mBJ gives Y₃Si₆N₁₁ in P4bm (ε_[001] = +1%, uniaxial) a hole effective mass (harmonic mean over directions) of 1.701 m_e.
PBEsol predicts that Li2TaNbO6 in R3 (+2.25% biaxial strain in the (10-10) plane, other dimensions held) has a mean nearest-neighbour (NN) spacing of 1.959 Å, a shortest Ta–X distance (X in the first shell) of 1.912 Å and a longest Ta–X distance (X = first-shell neighbor) of 2.111 Å.
MACE-MPA-0 (machine-learned potential) gives NbVC₂ (niobium vanadium carbide) in P4/mmm (remark: without LO-TO splitting) a highest phonon wavenumber at q = 0 (without LO–TO splitting) of 568 1/cm.
revPBE+D3(BJ) predicts that cubic CdTe has a computed direct gap Eg,dir of 0.820 eV. In experiments on CdTe (F-43m), the band gap is 1.5 eV (zinc blende).
PBE predicts that Ba₂Hf₂O₅S in I4/mmm (ε_[110] = -2.25%, uniaxial) has a conduction-band effective mass of 0.43 m_e.
MACE-MPA-0 (machine-learned potential) gives ordered Hf₀.₅Zr₀.₅NbO₄ in Pm (ε_[001] = +1.5%, uniaxial) a strain energy of 0.773 meV atom⁻¹ and an axial stress under uniaxial loading (tensile positive) of 1.459 GPa.
HSE06 predicts that ScNbO4 in P-4m2 has a computed band gap of 3.31 eV. As measured, ScNbO4 (P2/c) has an optical gap of 4.8 eV (from a fit with excitons, not a Tauc plot, at room temperature, by diffuse reflectance, on a powder).
PBE gives CaTiO₃ (calcium titanium oxide) in P4mm (with the lattice vectors of PbTiO₃) a mean nearest-neighbour (NN) spacing of 1.973 Å and a mean distance d_avg of the 4 nearest atoms from the Ca site of 2.355 Å.